Computed values

Compound & Symmetry & System & Functional & Remark & Result & experimental value \\
\hline
TaNbAsP & #25 & biaxially strained by +0.75% in the (001) plane & r2SCAN & - & volume 16.8 Å³/atom & - \\
CoCu & #221 & - & LDA & doubtful: it includes the strain energy of another functional's geometry & E$_{form}$ 0.28 eV per atom & - \\
LuScAlN$_{3}$ & #44 & - & r2SCAN & doubtful: it includes the strain energy of another functional's geometry & E$_{form}$ -1.74 eV per atom & - \\
Fe$_{7}$Ni & #229 & uniaxial strain ∥ [110]: -1.5% & PBE & - & DOS within ~0.2 eV of E$_{F}$ 0.996 states/eV per atom; near-E$_{F}$ spin polarization -22.02 %; largest on-site spin moment 2.526 μB; elastic strain energy 1.641 meV per atom; longitudinal stress in uniaxial tension (+) or compression (−) -2.963 GPa & - \\
stannite-type Cu$_{2}$ZnSnSe$_{4}$ & - & biaxially strained by -0.75% in the (100) plane & PBE+D3 & - & elastic strain energy 0.521 meV per atom; mean in-plane stress σ$_{∥}$ (positive = tensile) -0.494 GPa & - \\
CoNi$_{3}$Si$_{4}$ & #6 & biaxially strained by +3% in the (010) plane & PBE & - & lattice constant a 5.382 Å; cell length b 3.079 Å; cell parameter along the c axis 5.899 Å; density 5.901 g cm⁻³; average distance from each atom to its closest neighbor 2.300 Å; shortest Ni–neighbor distance in the first coordination shell 2.295 Å & - \\
TaNbO$_{5}$ & #6 & uniaxial strain ∥ [001]: +2% & PW91 & - & theoretical bandgap 1.99 eV & - \\
InLiO & P4/mmm & - & PBE & - & DOS within ~0.2 eV of E$_{F}$ 0.137 states/eV per atom; average Fermi velocity 7.365 10⁵ m/s & - \\
Ta$_{2}$NbN$_{3}$ & #174 & - & PBEsol+SOC & - & DOS within ~0.2 eV of E$_{F}$ 0.118 states/eV per atom & - \\
Cs₂PdI₂F₄ & C2/m, No. 12 & +0.5% [010] uniaxial strain & PBE & doubtful & electron effective mass m* 0.20 m_0 & - \\
Hf$_{2}$WNb$_{2}$N$_{5}$ & #71 & - & LAK & doubtful: it includes the strain energy of another functional's geometry & E$_{form}$ -1.05 eV per atom & - \\
ZrSnAs₂I₂ & P2/m, No. 10 & +1% (100) biaxial strain & LDA & - & DOS within ~0.2 eV of E$_{F}$ 0.607 states/eV per atom & - \\
SrSnBr$_{4}$ & #129 & - & HSE06@PBE & - & theoretical bandgap 3.32 eV & - \\
spinel CdAl$_{2}$S$_{4}$ & #227 & - & PBE0@PBE & - & theoretical bandgap 4.18 eV & CdAl2S4 (tetragonal, I-4): band gap 4.2 eV (approximate) \\
Ba2Ag2CSe & P-6m2 & - & PET-MAD-S 1.6 (machine-learned potential) & - & compression modulus 41 GPa & - \\
AlNbO$_{4}$ & #65 & - & r2SCAN & - & wavenumber of the lowest-lying optical phonon at the Brillouin zone centre (negative if imaginary) -79.39 cm⁻¹ & - \\
Tl3SbS3 & R3m & +1.5% uniaxial strain along [11-20] & PBEsol & - & theoretical lowest direct band-gap energy E$_{dir}$ 1.165 eV & - \\
RuCo$_{2}$PtAl$_{4}$ & #65 & biaxially strained by -1% in the (001) plane & LDA & - & volume 12.1 Å³/atom & - \\
ordered CoGe$_{0.25}$Si$_{0.75}$ & #146 & - & PBEsol & - & E$_{form}$ -0.61 eV per atom & - \\
cubic perovskite ScLaO$_{3}$ & - & using the ScInO$_{3}$ cell parameters & r2SCAN & - & theoretical lowest direct band-gap energy E$_{dir}$ 3.276 eV & unstrained ScLaO3 (Pnma): band gap 6.0 eV (onset of optical conductivity) \\
corundum V$_{2}$O$_{3}$ & - & - & PBEsol & - & volume 9.4 Å³/atom & volume 9.91 Å³/atom (diffraction) \\
Al$_{3}$PAs$_{2}$ & #156 & - & PBE & - & m$_{h}$* (harmonic average over directions) 0.266 m_0; arithmetic mean of the Voigt and Reuss shear moduli 42.15 GPa; E$_{VRH}$ 105.8 GPa; stiffness matrix element C11 136.1 GPa; stiffness matrix element C12 44.32 GPa & - \\
ZnFe$_{2}$Se$_{4}$ & #227 & - & MACE-MPA-0 (machine-learned potential) & without LO-TO splitting & maximum zone-center phonon frequency (no LO-TO splitting) 245 cm⁻¹ & - \\
wurtzite InAs & #186 & biaxially strained by +0.5% in the (11-20) plane & PBEsol & - & strain component in the direction normal to (11-20) -0.404 % & - \\
CsLi$_{2}$CuO$_{2}$ & #139 & - & AM05 & - & electron effective mass m* 0.52 m_0 & - \\
W$_{4}$Mo$_{3}$N$_{7}$ & #156 & - & PBE & - & theoretical bandgap 0.00 eV & - \\
Sb & #221 & - & BLYP & - & volume 33.0 Å³/atom & volume 31.55 Å³/atom (diffraction) \\
ε-TiH2 & I4/mmm & -0.8% biaxial strain in the (001) plane & LDA & - & DOS within ~0.2 eV of E$_{F}$ 0.463 states/eV per atom; average Fermi velocity 2.149 10⁵ m/s & - \\
SnGe$_{4}$Si$_{7}$ & #8 & - & r²SCAN+rVV10+SOC & doubtful: it includes the strain energy of another functional's geometry & E$_{form}$ 0.06 eV per atom & - \\
elpasolite Cs$_{2}$LiYCl$_{6}$ & - & uniaxial strain ∥ [110]: +1% & r2SCAN & - & wavenumber of the lowest-lying optical phonon at the Brillouin zone centre (negative if imaginary) 45.30 cm⁻¹; mean electronic dielectric constant ε$_{∞}$ 2.800; isotropically averaged refractive index n(λ → ∞) 1.673 & unstrained Cs2LiYCl6 (Fm-3m): refractive index 1.81 (at 305 nm) \\
Ta2AuMg & Pmmm & - & WC & - & volume 17.5 Å³/atom & - \\
WReS2Se2 & P-3m1 & - & PBE+D3(BJ) & - & DOS within ~0.4 eV of E$_{F}$ 0.437 states/eV per atom & - \\